* HfZr3O in Pm-3m: DFT-LDA VRH Poisson's ratio 0.291, polycrystalline longitudinal sound velocity 5.252 km/s, polycrystalline shear wave velocity 2.851 km/s, Debye temperature from elastic constants 365.1 K
* Mg<sub>2</sub>AuGaSe<sub>4</sub> in I-42m: GGA-PBEsol directionally averaged hole effective mass (harmonic mean) 0.359 m0, VRH shear modulus G 16.00 GPa, VRH-averaged elastic modulus E 43.82 GPa, elastic tensor component C<sub>11</sub> 70.01 GPa, elastic tensor component C<sub>12</sub> 52.90 GPa
* AgF<sub>2</sub> in P2<sub>1</sub>/c, -0.5% biaxial strain in the (001) plane: HSE (remark: without LO-TO splitting) highest-frequency Γ mode without LO–TO splitting 474 1/cm
* ordered ZnS<sub>0.75</sub>Se<sub>0.25</sub> in I4/mmm: r²SCAN ρ 5.374 g cm⁻³, average nearest-neighbour interatomic distance 2.529 Å, unit cell dimension a 5.132 Å, c-axis length 10.24 Å, average distance from the Zn site to its 6 nearest neighbors 2.565 Å
* InGaNAs in Pm: MS0 (remark: doubtful: it includes the strain energy of another functional's geometry) formation energy from the elements 0.07 eV atom⁻¹
* Pb2Zn3STe4 in R3m: optB88-vdW calculated minimum vertical band gap 0.202 eV
* Ti<sub>3</sub>VC<sub>2</sub>Ge<sub>2</sub> in P3m1: GGA-PBEsol room-temperature resistivity 29.1 uOhm cm
* Ba2In2O5 in Ima2, +1% biaxial strain in the (001) plane: GGA-PBEsol average volume per atom 17.0 A^3/atom; vs observed: unstrained Ba2In2O5 (Ima2): volume = 16.97 Å³/atom (diffraction)
* Cu2Ga2Se3S in C2, at 1 GPa: HSE minimum optical phonon frequency ω<sub>min</sub> at the Γ point (imaginary modes negative) 65.11 1/cm
* LaNi<sub>2</sub>Al<sub>3</sub> in P6/mmm: HSE density of states within about 0.2 eV of the Fermi energy 0.459 states/eV per atom, VRH shear modulus G 62.90 GPa, VRH-averaged elastic modulus E 158.2 GPa, elastic tensor component C<sub>11</sub> 184.1 GPa, elastic tensor component C<sub>12</sub> 54.79 GPa, elastic tensor component C<sub>13</sub> 78.13 GPa
* BeHg5Se4Te2 in P3m1: r2SCAN+SOC average volume per atom 29.2 A^3/atom
* IrPdCuGa in F-43m: r²SCAN minimum optical phonon frequency ω<sub>min</sub> at the Γ point (imaginary modes negative) 147.6 1/cm
* MgPt<sub>2</sub>In in P4/mmm: vdW-DF-cx average volume per atom 16.7 A^3/atom
* Nb<sub>3</sub>WO<sub>8</sub> in R3m: rVV10 formation energy from the elements -2.28 eV atom⁻¹
* α-cristobalite GeO<sub>2</sub> in P4<sub>1</sub>2<sub>1</sub>2, -1.5% biaxial strain in the (100) plane, other dimensions held: r²SCAN strain energy per atom 1.177 meV/atom, mean in-plane stress σ<sub>∥</sub> (positive = tensile) -0.880 GPa
* ordered Ga<sub>0.8</sub>In<sub>0.2</sub>N in Immm: HSE formation energy from the elements 0.04 eV atom⁻¹